First-principles data

compound & space group & case & measured & functional & remark & calculated band gap [eV] \\
\hline
scheelite LaNbO4 (001) surface & - & 5.9 Å thick layer & bulk LaNbO4 (monoclinic fergusonite, C2/c): band gap = 4.35 eV (powder, UV-vis diffuse reflectance) & DFT (PBE) & - & 4.2 \\
Al1 Hf1 Pd1 (110) surface & F-43m & 10.9 Å thick layer & - & AM05 & - & 0.0 \\
HfSiC2 & P3m1 & - & - & DFT (PBEsol) & - & 1.0 \\
SnSeS & Imma & - & SnSeS (alloy, P-3m1): band gap = 1.59 eV (nanostructure, diffuse reflectance) & HSE06@PBE & - & 1.0 \\
C2 Cr1 Ta1 & P-6 & - & - & r2SCAN+rVV10 & - & 0.0 \\
Se1 Te1 W1 & P63mc & free-standing 2D crystal, 2 layers thick & - & r2SCAN meta-GGA & - & 0.9 \\
O3-type NaCrS2 (11-20) surface & - & 7.1 Å thick layer & - & HSEsol & - & 1.5 \\
Cl5 F3 I3 Sb1 & P1 & - & - & PBE0 & - & 3.2 \\
Si-III (110) surface & - & H-terminated 7.0 Å slab & bulk Si (BC8, Ia-3): band gap = 0.03 eV (direct) & HSE06 hybrid DFT & - & 1.8 \\
BaSrTi2O6 & I4mm & - & Ba0.5Sr0.5TiO3 (alloy, Pm-3m): optical gap = 3.2 eV (film, spin-coated at 8000 rpm on Si, annealed at 850 C, Tauc plot from reflectance) & r2SCAN meta-GGA & - & 2.2 \\
Hf2 La1 Na1 O6 & Imm2 & - & - & DFT (PBE) & - & 4.1 \\
C1 Ge2 Si1 (11-20) surface & P3m1 & 5.4 Å thick layer & - & PBE+D3(BJ) & - & 0.0 \\
Al4GeO8 & C2/m & (001) surface, 22.8 Å film & - & AM05 & - & 1.8 \\
wurtzite AlN & P63mc & (10-10) surface, 5.4 Å film & bulk AlN (P63mc): band gap = 5.9 eV & PBE+D3 & - & 2.6 \\
ordered InTe0.5Se0.5 & P3m1 & - & - & r2SCAN+D3(BJ) & - & 0.6 \\
O8 Sn1 Ti3 & P3m1 & - & - & HSE06 hybrid DFT & - & 5.1 \\
Cs2 F1 I1 (100) surface & P4/mbm & 17.4 Å thick layer & - & vdW-DF-C09 & doubtful & 3.3 \\
Pb1 Tl1 & R-3m & - & - & AM05 & - & 0.0 \\
Au (110) surface & Im-3m & 11.7 Å thick layer & bulk Au (Fm-3m): band gap = 0 eV (a metal, no gap) & DFT (PBE) & - & 0.0 \\
Mg3ZnO4 & P4/mmm & (110) surface, 6.3 Å film & - & HSEsol & - & 3.9 \\
S1 Se1 W1 & Cm & - & S1 Se1 W1 (P3m1): optical gap = 1.89 eV (film, 1 layer, 4 K, reflectance contrast and photoluminescence) & HSE06@PBE & - & 1.3 \\
Al1 Co2 Cu1 & - & thin (001)-oriented layer, ≈8-Å-thick layer with the outermost Al substituted by In, indices in the ordered crystal's lattice basis & - & WC & - & 0.0 \\
ordered In0.4Al0.6P0.8As0.2 (11-20) surface & R3m & 6.0 Å thick layer & - & DFT (PBEsol) & - & 0.5 \\
Cs2TeI6 & Fm-3m & (111) surface, 6.7 Å film & bulk Cs2TeI6 (Fm-3m): optical gap = 1.59 eV (UV-vis reflectance) & HSE06@PBE & - & 2.3 \\
ordered Sn0.5Ge0.5O2 (001) surface & P21/c & 7.5 Å thick layer & - & HSE06@PBE & - & 2.1 \\
Na2 O3 Si1 & Cmc21 & - & - & DFT (PBE) & - & 3.9 \\
Si4GeCSn2 & Cm & - & - & r2SCAN meta-GGA & - & 0.0 \\
γ-LiAlO2 (001) surface & - & 6.3 Å thick layer & - & HSE06@PBE & - & 5.5 \\
As1 In3 P1 Sb1 (010) surface & Imm2 & 8.7 Å thick layer & - & PW91 & - & 0.7 \\
Si2 Sr1 (001) surface & P4132 & 6.5 Å thick layer & bulk Si2 Sr1 (P4132): band gap = 0.04 eV (infrared optical conductivity) & r2SCAN meta-GGA & - & 0.0 \\
ordered Co2Hf0.5Zr0.5Si2 (010) surface & C2/m & 3.7 Å thick layer & - & PW91 & - & 0.0 \\
Br1 Cl5 Cs2 Sn1 (100) surface & I4mm & 14.8 Å thick layer & - & HSE06 hybrid DFT & - & 3.6 \\